Compound & Symmetry & Case & Theory & Remark & Average volume per atom [A^3/atom] & expt. \\
\hline
Zn7S4Se3 & R3m & +0.8% biaxial strain in the (0001) plane & Stillinger-Weber (force field) & - & 21.3 & - \\
Cu & - & - & GFN1-xTB (tight binding) & - & 14.0 & volume 11.58 Å³/atom (diffraction) \\
TiNbSr2O6 & P4/mmm & - & MACE-MPA-0 (machine-learned potential) & - & 13.0 & - \\
RuMnLaSi2 & I-4m2 & +3% uniaxial strain along [100] & SevenNet-l3i5 (machine-learned potential) & - & 17.8 & - \\
SnPb2SeTe2 & P3m1 & - & rev-vdW-DF2 & - & 32.0 & - \\
zinc-blende SiGe & F-43m & - & r2SCAN & - & 21.4 & - \\
ordered PdSe1.5S0.5 & P21 & -0.75% biaxial strain in the (001) plane & rev-vdW-DF2 & - & 20.7 & - \\
ZrTiTa2Si2 & Amm2 & at 3 GPa & PET-MAD-S 1.6 (machine-learned potential) & - & 16.5 & - \\
Sn3La5 & P63/mcm & - & PET-MAD-S 1.6 (machine-learned potential) & - & 34.4 & - \\
BiSbAs2O10 & P-1 & -2% biaxial strain in the (100) plane & PBE & - & 14.4 & - \\
MnCoW2O8 & P2 & -0.75% uniaxial strain along [001] & PBEsol & - & 10.8 & - \\
NbSbBr & P3m1 & - & PBE+D3(BJ) & - & 23.1 & - \\
CoCdO3 & P4/mmm & - & PET-OMat-S (machine-learned potential) & - & 10.9 & - \\
rutile CrO2 & - & - & PET-OMat-S (machine-learned potential) & - & 10.0 & volume 9.50 Å³/atom (diffraction) \\
Bi2SnTe4 & I-4m2 & - & rev-vdW-DF2 & - & 36.6 & - \\
V4MoN5 & R-3m & at 8 GPa & SevenNet-0 (machine-learned potential) & doubtful: it relaxed to a cell whose proportions differ from the given one's by over 8% & 8.8 & - \\